Computed values

Experimentally, Al1 Ga1 O3 (alloy, R-3c) has a band gap of 6.45 eV (film, XPS energy-loss onset). According to HSE06@PBE, rhombohedral Al1 Ga1 O3 (R3m) (biaxially strained by +1.5% in the (0001) plane) has a calculated band gap of 4.02 eV.